GGA-PBE run on Li2GeS3 (Cc), under +3.38% shear between [001] and [010] finished: energy relative to the unstrained cell = 1.719 meV/atom, shear stress = 0.784 GPa
PBE+D3(BJ) run on TaMo3S8 (P-6m2) finished: volume = 18 Å³/atom
DFT-LDA run on CsSn4As3 (P4/mmm) finished: density of states within about 0.2 eV of the Fermi level = 0.308 states/eV per atom
r²SCAN run on wurtzite MgO (P63mc) finished: volume = 12 Å³/atom; vs expt.: MgO (Fm-3m): volume = 9.35 Å³/atom (300 K, diffraction)
GGA-PBEsol run on FeMo2 (P-3m1), P-3m1 ordered phase, 42% dissimilar pairs finished: net magnetic moment = 0.7 μB/atom
r²SCAN run on MnBi2Te4, two-dimensional crystal finished: largest spin moment on one atom = 4.283 μB
HSE06@PBE run on CaPdF6 (R-3), -1% biaxial strain in the (0001) plane finished: calculated smallest direct gap = 4.511 eV
PBE+D3(BJ) run on BiSbSe2Te (C2/m), under uniaxial strain of -1% in the [001] direction finished: calculated band gap = 0.2 eV; vs expt.: unstrained BiSbSe2Te (phase not stated): band gap = 0.3 eV (single crystal, approximate, bulk gap of topological insulator)
GGA-PBE run on IrCoSi4 (R-3m) finished: formation energy = -0.5 eV/atom
SevenNet-0+D3(BJ) (machine-learned potential) run on H12CuPbN2O6 (P-1) finished: volume = 8 Å³/atom
DFT-LDA run on VGeSi (P4mm) finished: volume = 13 Å³/atom
PET-MAD-S 1.6 (machine-learned potential) run on Zr6NiZn (Pm-3), under uniaxial strain of +1.6% in the [111] direction finished: energy relative to the unstrained cell = 1.480 meV/atom, uniaxial stress, positive in tension = 1.447 GPa
PBE+rVV10L run on Sn2CO6 (C2) (remark: doubtful: it includes the strain energy of another functional's geometry) finished: formation energy = -1.3 eV/atom
GGA-PBEsol run on HgP4 (P21/c) finished: bulk modulus = 47 GPa
PET-OMat-S (machine-learned potential) run on NiCu5 (C2/m), -2.25% equibiaxial strain in (001), other strain components zero finished: energy relative to the unstrained cell = 14.43 meV/atom, mean in-plane stress, positive in tension = -9.551 GPa
GGA-PBE run on Co3TlN (Pm-3m), spin polarization neglected finished: lattice constant a = 3.861 Å, density = 11.40 g/cm³, mean distance to the nearest neighbour = 2.090 Å
optB88-vdW run on TaHfC2 (R-3m), in the TaNbC2 lattice finished: calculated band gap = 0.0 eV
GGA-PBEsol run on ordered CrSe0.5Te0.5 (P-3m1) (remark: doubtful: it includes the strain energy of another functional's geometry) finished: formation energy = 0.0 eV/atom
GGA-PBE run on RuPt2Ni (P4/mmm) (remark: without LO-TO splitting) finished: highest zone-center phonon frequency = 209 cm-1
LAK run on SnGe3O8 (Immm) finished: hole mass (harmonic mean over directions) = 1.366 m_e
GGA-PBE run on Mg2GeHfO6 (R3) (remark: doubtful: it includes the strain energy of another functional's geometry) finished: formation energy = -2.6 eV/atom
GGA-PBE run on TiNbTa2Si8 (C222), -1.2% isotropic strain within the (010) plane finished: density of states within about 0.4 eV of the Fermi level = 0.307 states/eV per atom, energy relative to the unstrained cell = 6.124 meV/atom, mean in-plane stress, positive in tension = -5.757 GPa
PET-OMAD-S+D3(BJ) (machine-learned potential) run on ordered MgS0.4Se0.4Te0.2 (I-4m2) finished: volume = 25 Å³/atom
GGA-PBE run on cubic ZrN finished: volume = 12 Å³/atom; vs expt.: volume = 11.99 Å³/atom (diffraction)